DFT results

## monoclinic FeNaRbO₂ (C2/c)
DFT (r2SCAN) results
magnetization M: 0.00 μB per atom

## tetragonal Ni₂PtPd (P4mm)
EAM (force field) results
atomic volume: 12.8 Å³ per atom

## monoclinic AlGa₅Sb₆ (Pm)
HSE06@PBE results
theoretical band gap E_g: 0.84 eV

## MgGePb2N4 (Ama2)
DFT (LDA) results
remark: doubtful: it includes the strain energy of another functional's geometry
energy relative to the I-4 ordering: 24.36 meV atom⁻¹

## PtNiAl2 (P21), -0.8% biaxial strain in the (010) plane
SCAN results
atomic volume: 12.9 Å³ per atom

## CdZn3Se2Te2 (Pm), at 1.5 GPa
DFT (r2SCAN) results
lattice parameter along the a axis: 5.911 Å
b-axis lattice constant: 4.187 Å
cell length c: 8.482 Å
crystal density: 5.709 g/cm3
average nearest-neighbor distance: 2.514 Å
d_min(Zn–first shell): 2.445 Å

## PbSnAs2 (R3m)
DFT (LDA) results
remark: doubtful: the gap is so narrow that the bands may be crossed or inverted
theoretical band gap E_g: 0.02 eV

## alpha-Cr
ADP (force field) results
atomic volume: 11.9 Å³ per atom
experiment: volume 11.99 Å³/atom (diffraction)